Calculated properties

Calculations on Se₂Sn (I-42d, tetragonal) with DFT-PBEsol yield a lattice constant a of 5.795 angstrom, a unit cell dimension c of 10.77 angstrom, a density of 5.080 g cm⁻³, an average nearest-neighbor distance of 2.552 angstrom and a mean separation ⟨d⟩ between tin and its 4 closest neighbors of 2.552 angstrom. Experiment gives Se2Sn (trigonal, P-3m1) a density of 6.01 g/cm³.

With DFT-PBE, we obtain for MoNi₃ (Pmmn, orthorhombic) a lattice constant a of 4.238 angstrom, a lattice parameter b of 5.031 angstrom, a unit cell dimension c of 4.465 angstrom, a density of 9.490 g cm⁻³, an average nearest-neighbor distance of 2.509 angstrom and a mean separation ⟨d⟩ between molybdenum and its 12 closest neighbors of 2.566 angstrom. As measured, MoNi3 (Pmmn) has a = 4.228, b = 5.064, c = 4.448 Å (diffraction, on the paper's own axes).

Calculations on KCuMnS2 (I-4m2) with DFT-PBEsol yield a lattice constant a of 3.886 angstrom, a unit cell dimension c of 13.12 angstrom, a density of 3.716 g cm⁻³, an average nearest-neighbor distance of 2.579 angstrom and a mean separation ⟨d⟩ between manganese and its 4 closest neighbors of 2.391 angstrom.

Calculations on CdHgSTe (P3m1) with DFT (LDA) yield a lattice constant a of 4.321 angstrom, a unit cell dimension c of 7.101 angstrom, a density of 6.837 g cm⁻³, an average nearest-neighbor distance of 2.575 angstrom and a mean separation ⟨d⟩ between cadmium and its 4 closest neighbors of 2.672 angstrom.

With DFT-r2SCAN, we obtain for cubic LaAlO3 (Pm-3m) a lattice constant a of 3.787 angstrom, a density of 6.539 g cm⁻³, an average nearest-neighbor distance of 2.050 angstrom and a mean separation ⟨d⟩ between aluminum and its 6 closest neighbors of 1.894 angstrom. Experiment gives LaAlO3 (Pm-3m) a = 3.816 Å (diffraction). Experiment gives LaAlO3 (pseudocubic perovskite, R-3c) a density of 6.51 g/cm³ (single crystal, 298 K).

With DFT-PBEsol, we obtain for GaInPSb (P3m1, trigonal) a lattice constant a of 4.198 angstrom, a unit cell dimension c of 7.068 angstrom, a density of 5.191 g cm⁻³, an average nearest-neighbor distance of 2.550 angstrom and a mean separation ⟨d⟩ between antimony and its 4 closest neighbors of 2.708 angstrom.

With PBE+D3(BJ), we obtain for a two-dimensional (2D) nanosheet of Ga₂SSe (parallel-stacked bilayer, S on top of Ga) a lattice constant a of 3.681 angstrom, an average nearest-neighbor distance of 2.410 angstrom, a thickness between the outermost atoms of 12.53 angstrom and a distance between the centres of the two layers of 7.804 angstrom.

Calculations on a sheet of MoSeTe (two layers, turned 180°, Te over Se) with rev-vdW-DF2 yield a lattice constant a of 3.418 angstrom, an average nearest-neighbor distance of 2.606 angstrom, a thickness between the outermost atoms of 10.91 angstrom and a distance between the centres of the two layers of 7.425 angstrom.

Calculations on a sheet of VSSe (two layers, parallel, Se over Se) with PBE+D3(BJ) yield a lattice constant a of 3.226 angstrom, an average nearest-neighbor distance of 2.386 angstrom, a thickness between the outermost atoms of 8.883 angstrom and a distance between the centres of the two layers of 5.822 angstrom.

With PBE+D3(BJ), we obtain for a two-dimensional (2D) nanosheet of AsCd₂I a lattice constant a of 4.505 angstrom, an average nearest-neighbor distance of 2.692 angstrom and a thickness between the outermost atoms of 4.126 angstrom.

With rev-vdW-DF2, we obtain for a two-dimensional (2D) nanosheet of Bi₂PbTe₄ (2L, parallel orientation, Te eclipsing Te) a lattice constant a of 4.437 angstrom, an average nearest-neighbor distance of 3.141 angstrom, a thickness between the outermost atoms of 26.68 angstrom and a distance between the centres of the two layers of 15.28 angstrom.

Calculations on CHf₂N (R-3m, rhombohedral) with DFT-r2SCAN yield a lattice constant a of 3.239 angstrom, a unit cell dimension c of 31.68 angstrom, a density of 13.26 g cm⁻³, an average nearest-neighbor distance of 2.261 angstrom and a mean separation ⟨d⟩ between hafnium and its 6 closest neighbors of 2.289 angstrom.